Calculated properties

At the HSE06 hybrid DFT level, wolframite InTaO4 (space group P2/c) (+1% biaxial strain in the (001) plane, other dimensions held) shows a computed energy band gap of 5.17 eV.
According to GGA-PBEsol, rhombohedral magnesium titanium tantalum oxide (MgTi2TaO6) (space group R3, #146) (+1.6% biaxial strain parallel to (0001)) has a strain energy of 4.680 meV per atom and a mean biaxial stress (tension positive) of 4.563 GPa.
According to r2SCAN meta-GGA, monoclinic Mn-Ni compound MnNi6 (space group C2/m, #12) (using the MnFe6 cell parameters) has a D(E) averaged from about 0.2 eV below to about 0.2 eV above EF of 0.902 states/eV per atom, a spin polarization near EF of -66.25 % and a maximum spin magnetic moment on a single atom of 3.339 μ_B.
At the r2SCAN meta-GGA level, orthorhombic ordered Sn0.1Ge0.1Si0.8 (space group Imm2, #44) (+2% strain along the [001] axis, no transverse cell relaxation) shows a strain energy of 3.949 meV per atom and a uniaxial normal stress (compression negative) of 2.948 GPa.
At the MACE-MPA-0 (machine-learned potential) level, tetragonal manganese cobalt titanium silicide (MnCoTiSi2) (space group I-4m2, #119) shows a lowest zone-center optical phonon frequency (negative if imaginary) of 174.1 cm⁻¹.
At the GGA-PBEsol level, Pb3Sn2HgS6 (space group C2/m) shows a K0 of 52 GPa.
At the DFT-LDA level, 2H-TaS2 (remark: doubtful: it includes the strain energy of another functional's geometry) shows a ΔHf of -1.23 eV/atom. In the lab, it shows a formation enthalpy of -354 kJ/mol, or -1.223 eV/atom (powder, Kubaschewski's thermochemical tables).
At the GGA-PBEsol level, SrCaO2 (space group R-3m) (+2% biaxial strain in the (0001) plane) shows a hole conductivity effective mass (directional harmonic mean) of 0.866 mₑ, a strain energy of 7.199 meV per atom and a mean biaxial stress (tension positive) of 3.892 GPa.
At the GGA-PBEsol level, cubic hafnium cobalt boride (Hf2Co6B) (space group Fm-3m, #225) (+0.75% biaxial strain parallel to (001)) shows a D(E) averaged from about 0.2 eV below to about 0.2 eV above EF of 0.792 states/eV per atom, a spin polarization near EF of -1.56 %, a maximum spin magnetic moment on a single atom of 0.414 μ_B, a magnetocrystalline anisotropy energy (positive for an easy axis) of 0.002 meV per atom, a magnetocrystalline anisotropy constant K (K > 0 for an easy axis) of 0.027 MJ/m³ and an orbital magnetic moment μL of the most magnetic species of 0.016 μ_B.
According to r2SCAN meta-GGA, K2WCl4I2 (space group I4/mmm) has a mass density of 3.864 g/cc, a mean NN distance of 2.729 Å, a lattice parameter a of 7.227 Å, a cell length c of 10.82 Å and a mean bond length between the W site and its 4 nearest neighbours of 2.365 Å.
At the r2SCAN meta-GGA level, ZrTe (space group P-6m2) (+2.4% uniaxial strain along [11-20]) shows an average transverse strain of -0.680 %.
At the GGA-PBEsol level, tetragonal Sr-Ag-Bi compound Sr2AgBi (space group P4/mmm, #123) (relaxed from P4/mmm polymorph 1) shows a volume per atom of 31.2 Å^3/atom.